Within GGA-PBEsol, orthorhombic HfWO4 in Cmmm, no. 65 is found to have an a of 6.766 Å, a b-axis lattice constant of 6.941 Å, a c-axis length of 3.023 Å, a density of 9.974 g/cm^3, a mean nearest-neighbour distance of 2.024 Å and a minimum distance between any two atoms of 1.997 Å. Y2AsPO8 in I-4m2 was studied in r2SCAN meta-GGA, where its electron band mass equals 0.64 m₀. Within GGA-PBEsol, a neutral N-site vacancy in trigonal Ga2NAs in P3m1, no. 156 (supercell size: 36 atoms, reference: pure elements) (remark: doubtful: a label or description may not fit the structure that was computed) is found to have a defect formation energy of 0.19 eV. Within DFT-LDA, a sheet of SnGeSe4 is found to have an ionisation energy of 6.04 eV. Within RPBE+D3, rhombohedral InGaAl2O6 in R3, no. 146 (remark: doubtful) is found to have a reciprocal of the direction-averaged inverse hole effective mass of 1.723 m₀. cubic LiI in Fm-3m, no. 225 was studied in AM05, where its calculated band gap equals 4.27 eV. When it is measured, the band gap is 5.9 eV. Ru3Ti2Al in P-3m1 was studied in GGA-PBE (remark: doubtful: it includes the strain energy of another functional's geometry), where its excess enthalpy over a mechanical mixture of Pm-3m RuAl and Pm-3m RuTi equals -57.64 meV atom⁻¹. The (010) surface of TiNbGe2 in Cmmm (9.4 Å film) was studied in RPBE (remark: doubtful: it includes the strain energy of another functional's geometry), where its surface energy equals 0.89 J/m2. cubic Ni2AuBi in Fm-3m, no. 225 was studied in GGA-PBEsol, where its a equals 6.271 Å, its density equals 14.09 g/cm^3, its mean nearest-neighbour distance equals 2.716 Å and its minimum distance between any two atoms equals 2.716 Å. A sheet of skippenite (Bi2Se2Te) in R-3m (2 layers) was studied in DFT-LDA, where its ionisation energy equals 5.65 eV. Mg2ZnSi3N6 in Cm was studied in rev-vdW-DF2 (remark: doubtful), where its reciprocal of the direction-averaged inverse hole effective mass equals 0.798 m₀. Within r2SCAN meta-GGA, a neutral Ge vacancy in HfGe2SiO8 in Cmmm (24-atom cell) is found to have a net spin magnetic moment per cell of 4 μB and a max. atomic spin moment ms of 0.599 μB. Within PET-OMAD-S (machine-learned potential), orthorhombic ScInN2 in Cmmm, no. 65 is found to have a ΔHf of -0.91 eV/atom. Substitutional Ge in diamond cubic Si in Fd-3m, no. 227 (sublattice concentration 1/32) was studied in GGA-PBEsol, where its a equals 5.442 Å, its average distance from the dopant site to its 4 nearest neighbors equals 2.391 Å and its volume change per atom equals 0.342 %. Within PET-MAD-S 1.6 (machine-learned potential), monoclinic YCI in C2/m, no. 12 (remark: doubtful: it includes the strain energy of another functional's geometry) is found to have a ΔHf of -1.17 eV/atom. Within SevenNet-l3i5 (machine-learned potential), tetragonal NbNO(1 0 0) in I41md, no. 109 (5.9 Å slab) is found to have a surface energy of 0.72 J/m2. Within GGA-PBEsol, wurtzite GaAs(11-20) (8.0 Å slab) is found to have a surface energy of 0.60 J/m2. Measurements on GaAs (zinc-blende, F-43m) find a surface energy of 0.86 J/m² ((110) face). Within HSE06 hybrid DFT, cubic SnPb3SeS3 in Pm-3m, no. 221 (remark: doubtful: it includes the strain energy of another functional's geometry) is found to have an excess enthalpy over a mechanical mixture of Pm-3m Pb4SeS3 and Pm-3m Sn4SeS3 of 10.90 meV atom⁻¹. Within GGA-PBE, monoclinic NaAgGeS3 in P21, no. 4 (remark: doubtful: the cell and its end members may not have kept one structure) is found to have an excess enthalpy over a mechanical mixture of Cmc21 Ag2GeS3 and Cmc21 Na2GeS3 of 0.357 meV atom⁻¹. hexagonal Ba2AgAuBi2(11-20) in P-6m2, no. 187 (10.0 Å slab) was studied in GGA-PBE, where its electron affinity equals 3.21 eV. tetragonal AgNiCuAl in P4mm, no. 99 was studied in GGA-PBEsol, where its a equals 2.898 Å, its c-axis length equals 6.176 Å, its density equals 8.230 g/cm^3, its mean nearest-neighbour distance equals 2.502 Å and its minimum distance between any two atoms equals 2.408 Å. Within GGA-PBEsol, tetragonal HfPdNi2Ge2 in P4mm, no. 99 is found to have a D(E) averaged from about 0.4 eV below to about 0.4 eV above EF of 0.855 states/eV per atom. A neutral O vacancy (next to 2 Ta) in TaNbO5 in Pm (28-atom cell) was studied in HSE06 hybrid DFT (remark: doubtful: the moment doesn't fit the electron count, so bands are partly filled on this k-mesh), where its calculated largest Eg near the Fermi energy equals 3.121 eV, its calculated highest occupied to lowest unoccupied eigenvalue gap equals 0.000 eV, its net spin magnetic moment per cell equals 0.750 μB and its max. atomic spin moment ms equals 0.090 μB. Within GGA-PBEsol, FeB-type YPt(1 0 0) (10.4 Å slab) is found to have a mean nearest-neighbour distance of 2.830 Å, a z_max − z_min of the slab's atomic positions of 9.077 Å and a minimum distance between any two atoms of 2.809 Å. rhombohedral TiIn3O6 in R3, no. 146 was studied in GGA-PBE, where its cell volume per atom equals 12.7 Å³ per atom. Within GGA-PBE, the (001) surface of CdSe in Fm-3m (11.5 Å film) is found to have a surface energy of 0.20 J/m2. rhombohedral SrY2B2O7 in R32, no. 155 was studied in GGA-PBE, where its electron band mass equals 0.59 m₀. Within GGA-PBEsol, the (110) surface of rock-salt RbH in Fm-3m (12.6 Å film) is found to have a calculated smallest valence-to-conduction band gap at the same k-point of 2.581 eV. In the lab, bulk RbH (Fm-3m) shows an optical gap of 4.91 eV (at an unstated temperature, by optical transmission). rhombohedral Ga2LaYO6 in R32, no. 155 was studied in MACE-MPA-0 (machine-learned potential), where its max. Γ phonon freq. (computed cell) equals 671.6 1/cm. A neutral Zr-site vacancy in cubic Zr3TiC4 in Pm-3m, no. 221 (supercell of 32 atoms) was studied in DFT-LDA, where its D(E) averaged from about 0.4 eV below to about 0.4 eV above EF equals 0.265 states/eV per atom. Within GGA-PBEsol, a substitutional Zn impurity at the Ga site (site 1 of 3) in monoclinic Ga3Sn in Cm, no. 8 (sublattice concentration 1/24) is found to have a substitution energy E_sub of 0.04 eV. A neutral Al-site vacancy in trigonal YScAlN3 in P3m1, no. 156 (supercell size: 24 atoms, reference: pure elements) was studied in GGA-PBE, where its defect formation energy equals 7.37 eV.